DFT results

cubic perovskite strontium titanium trioxide
functional: MS2
calculated bandgap energy: 2.21 eV
expt.: band gap = 3.2 eV (powder, photoelectrochemical photocurrent spectrum)

WSe2 (tungsten(IV) selenide), two-dimensional (2D) nanosheet, +1% biaxial strain in its plane
functional: rSCAN
calculated bandgap energy: 1.53 eV

hexagonal WMoS2Se2 in #187, +0.75% uniaxial strain along [1-100]
functional: GW (G0W0@PBE)
remark: doubtful
calculated bandgap energy: 0.93 eV
expt.: WMoS2Se2 (alloy, P63/mmc): optical gap = 1.74 eV (nanostructure, UV-Vis absorbance)

tetragonal cesium tin lead chloride (Cs2SnPbCl6) in #123
functional: DFT (LDA)
calculated bandgap energy: 0.63 eV

tetragonal barium strontium titanium oxide (BaSr2Ti3O9) in #123, +3% uniaxial strain along [110]
functional: DFT (LDA)
calculated bandgap energy: 1.61 eV

tetragonal lanthanum scandium aluminum oxide (La2ScAlO6) in #87, +3% biaxial strain in the (001) plane
functional: rSCAN
calculated bandgap energy: 4.13 eV

Sc2AlN3 in Immm
functional: PW91
calculated bandgap energy: 0.50 eV

rhombohedral Ti2CO in #166
functional: DFT (LDA)
calculated bandgap energy: 0.00 eV

BiAsTe2 in P3m1
functional: DFT-HSE06
remark: doubtful: the step to a band edge, which was taken from another method's bands, may not hold here
calculated bandgap energy: 0.00 eV

orthorhombic Pb2ZrTiO6 (lead zirconate titanate 50/50) in #44, +2.25% shear strain between [001] and [010]
functional: DFT-PBEsol
calculated bandgap energy: 2.41 eV

Ag2TaNbO6 in R-3
functional: HSE03
calculated bandgap energy: 2.52 eV

ordered ZrS1.5Se0.5, two-dimensional (2D) nanosheet
functional: DFT-r2SCAN
calculated bandgap energy: 1.13 eV

orthorhombic Cd2SnO4 (dicadmium stannate) in #74, on the lattice of Zn2SnO4
functional: HSE06@PBE
calculated bandgap energy: 2.42 eV

Co3NiB2 in Fmm2, +1.5% uniaxial strain along [010], other dimensions held
functional: DFT-PBE
calculated bandgap energy: 0.00 eV

tetragonal Dy2O2Te (dysprosium oxide telluride) in #139, +1.5% biaxial strain in the (001) plane, other dimensions held
functional: DFT-PBE
calculated bandgap energy: 0.00 eV

LiBaF3 in Pm-3m
functional: PBE0@PBE
calculated bandgap energy: 9.68 eV
expt.: band gap = 9.8 eV

rhombohedral ordered Sn0.25Si0.75 in #160
functional: DFT-PBEsol
remark: doubtful: the gap is so narrow that the bands may be crossed or inverted
calculated bandgap energy: 0.06 eV

monoclinic indium gallium aluminum nitride (In2GaAl3N6) in #8
functional: PBE0@PBE
calculated bandgap energy: 3.27 eV

tetragonal scandium gallium aluminum antimonide (ScGaAl2Sb4) in #123
functional: DFT-PBE
calculated bandgap energy: 0.00 eV

orthorhombic K2AgF4 (potassium tetrafluoroargentate(II)) in #65
functional: DFT-PBEsol
remark: doubtful: it relaxed to a cell whose proportions differ from the given one's by over 8%
calculated bandgap energy: 0.00 eV

rhombohedral ordered Ga0.5Al0.5Sb in #160
functional: HSE06@PBE
calculated bandgap energy: 0.62 eV

tetragonal calcium lead fluoride (CaPbF4) in #123
functional: GW (G0W0@PBE)
calculated bandgap energy: 6.72 eV

trigonal indium scandium oxide (InScO3) in #156
functional: DFT-HSE06
calculated bandgap energy: 3.65 eV

cubic tin lanthanum niobium oxide (Sn2LaNbO6) in #225
functional: optB88-vdW
calculated bandgap energy: 1.25 eV